* trigonal MoSi<sub>3</sub>C<sub>4</sub> (#156): r2SCAN meta-GGA D(E) averaged from about 0.2 eV below to about 0.2 eV above E<sub>F</sub> 0.159 states/eV per atom
* rock-salt ZrC (Fm-3m): r2SCAN meta-GGA D(E) averaged from about 0.2 eV below to about 0.2 eV above E<sub>F</sub> 0.132 states/eV per atom
* rhombohedral Y<sub>2</sub>Si (#166): DFT-LDA D(E) averaged from about 0.2 eV below to about 0.2 eV above E<sub>F</sub> 1.217 states/eV per atom, mean magnitude of the group velocity on the Fermi surface 2.343 10⁵ m/s, direction-averaged ω<sub>p</sub> 2.853 eV, basal-plane Drude plasma energy ħω_p 2.888 eV, intraband plasma energy for polarisation parallel to the c axis 2.781 eV, ρ<sub>0λ</sub> averaged over transport directions 19.75 10⁻¹⁶ Ω m²
* CsCl-type YAu: GGA-PBEsol D(E) averaged from about 0.2 eV below to about 0.2 eV above E<sub>F</sub> 0.607 states/eV per atom, mean magnitude of the group velocity on the Fermi surface 6.100 10⁵ m/s, G<sub>VRH</sub> 32.66 GPa, E<sub>Hill</sub> 88.02 GPa, single-crystal elastic constant C11 131.6 GPa, single-crystal elastic constant C12 78.67 GPa
* fcc platinum: r2SCAN meta-GGA D(E) averaged from about 0.2 eV below to about 0.2 eV above E<sub>F</sub> 1.742 states/eV per atom, mean magnitude of the group velocity on the Fermi surface 4.294 10⁵ m/s, direction-averaged ω<sub>p</sub> 8.868 eV, ρ<sub>0λ</sub> averaged over transport directions 3.584 10⁻¹⁶ Ω m² [experimental value: plasma energy 5.15 eV (Drude fit by eye to infrared optical constants)]
* PtGe (P63mc): optB88-vdW (remark: doubtful) D(E) averaged from about 0.2 eV below to about 0.2 eV above E<sub>F</sub> 0.339 states/eV per atom, mean magnitude of the group velocity on the Fermi surface 5.779 10⁵ m/s
* tetragonal HfNbCSi (#123): DFT-LDA D(E) averaged from about 0.2 eV below to about 0.2 eV above E<sub>F</sub> 0.418 states/eV per atom, mean magnitude of the group velocity on the Fermi surface 5.064 10⁵ m/s
* rhombohedral Sb (R-3m), -1.5% biaxial strain in the (10-10) plane: GGA-PBEsol (remark: doubtful: the k-mesh, or the interpolation on it, may be too coarse) D(E) averaged from about 0.2 eV below to about 0.2 eV above E<sub>F</sub> 0.100 states/eV per atom
* tetragonal NaAlSi (#129): PBE+D3(BJ) D(E) averaged from about 0.2 eV below to about 0.2 eV above E<sub>F</sub> 0.139 states/eV per atom
* B1 tantalum carbide, +1.6% (001) biaxial strain: r2SCAN meta-GGA D(E) averaged from about 0.2 eV below to about 0.2 eV above E<sub>F</sub> 0.312 states/eV per atom, mean magnitude of the group velocity on the Fermi surface 9.768 10⁵ m/s, direction-averaged ω<sub>p</sub> 8.288 eV, basal-plane Drude plasma energy ħω_p 8.242 eV, intraband plasma energy for polarisation parallel to the c axis 8.378 eV, ρ<sub>0λ</sub> averaged over transport directions 7.112 10⁻¹⁶ Ω m² [experimental value: unstrained TaC (Fm-3m): plasma energy 7.9 eV (fit to optical phase data)]
* tetragonal RuNiSi<sub>2</sub> (#123): AM05 D(E) averaged from about 0.2 eV below to about 0.2 eV above E<sub>F</sub> 0.341 states/eV per atom, mean magnitude of the group velocity on the Fermi surface 4.778 10⁵ m/s
* A15 Mo<sub>3</sub>Ge, cell parameters taken from Mo<sub>3</sub>Si: GGA-PBE (remark: doubtful) D(E) averaged from about 0.2 eV below to about 0.2 eV above E<sub>F</sub> 0.420 states/eV per atom